Calculated properties

Task: estimate the PBEsol result for Ni₂In (Fd-3m).
Answer: volume 13.4 Å³ per atom
When Ni2In (P63/mmc) is measured, the volume is 12.97 Å³/atom (diffraction).

Task: estimate the AM05 result for Si2CGe (P3m1).
Answer: volume 15.0 Å³ per atom

Task: estimate the PET-MAD-S 1.6 (machine-learned potential) result for BaCu₂GaGe (I-4m2).
Answer: volume 20.6 Å³ per atom

Task: estimate the MACE-MPA-0 (machine-learned potential) result for WPd₂Ag (P4/mmm).
Answer: volume 16.0 Å³ per atom

Task: estimate the HSE06 result for Pt5Ag (P4/mmm).
Answer: volume 15.5 Å³ per atom

Task: estimate the LDA+U result for CdO (P63mc).
Answer: volume 15.8 Å³ per atom
Experimentally, CdO (Fm-3m) has a volume of 12.94 Å³/atom (diffraction).

Q: What does HSEsol give for TaFePtPd (I-4m2)?
A: The volume is 14.6 Å³ per atom.

Task: estimate the PBEsol result for Mn5Al (P4/mmm).
Answer: volume 10.9 Å³ per atom

Task: estimate the HSE06 result for Cu₂HfS₃ (C2/m).
Answer: volume 19.2 Å³ per atom

Q: What does PBEsol give for Zr₃ON (R-3)?
A: The volume is 14.1 Å³ per atom.

Task: estimate the PBEsol result for V₅NbC₂N₄ (Amm2).
Answer: volume 9.5 Å³ per atom

Q: What does MACE-MPA-0 (machine-learned potential) give for V₂B₃ (Cmcm) (under biaxial strain of +1% in the (001) plane)?
A: The volume is 8.5 Å³ per atom.
Experimentally, unstrained V2B3 (Cmcm) has a volume of 8.41 Å³/atom (diffraction).